formula & space group & system & observed & theory & result \\
\hline
Hf$_6$C$_5$Cl & C2/m & - & - & r²SCAN & calculated band gap 0.00 eV \\
Mg$_6$TiO$_8$ & Fm$\bar{3}$m & - & - & NEVPT2 & energy of Ni²⁺'s ³T2 band 1.077 eV; energy of Ni²⁺'s ³T1(F) band 1.83 eV; energy of Ni²⁺'s ³T1(P) band 3.40 eV \\
ruthenium monohydride & Fm$\bar{3}$m & - & - & derived from r2SCAN, and from the RPA on the lowest face (on RPBE's orbitals, with r2SCAN's relaxation) & Griffith toughness by the RPA 1.352 MPa √m \\
Ga2Si2O7 & C2/m & - & - & r²SCAN & calculated band gap 4.56 eV \\
TiNbC & P3m1 & (10-12) surface & - & r²SCAN & surface energy 2.24 J/m² \\
M'-gadolinium tantalate & - & - & - & r2SCAN+rVV10 & density 8.90 g/cm³; energy above competing phases -67 meV/atom; cohesive energy 7.54 eV/atom \\
GeSi$_7$ & P$\bar{4}$3m & - & - & the study of doping limits (r2SCAN, against HSE06's band edges) & n-type doping limit below the conduction-band bottom -1.38 eV; p-type doping limit above the valence-band top -1.45 eV \\
wurtzite AlN & P63mc & (21-30) surface & - & r²SCAN & surface energy 2.53 J/m² \\
YZr$_2$Ga & P4/mmm & - & - & r²SCAN & bulk modulus 81 GPa \\
Fe$_5$Ni & Cmmm & (131) facet & - & r2SCAN+rVV10 & work function 4.89 eV \\
rutile germanium dioxide & - & - & band gap 4.6 eV (rutile, single crystal, spectroscopic ellipsometry), band gap 4.68 eV (rutile) & HSE & calculated least direct gap 3.74 eV; calculated band gap with spin-orbit coupling 3.74 eV \\
Ca$_8$Mg$_8$(AsO$_4$)$_7$(SeO$_4$)F$_8$ & C2 & - & - & r2SCANh & calculated band gap 2.40 eV \\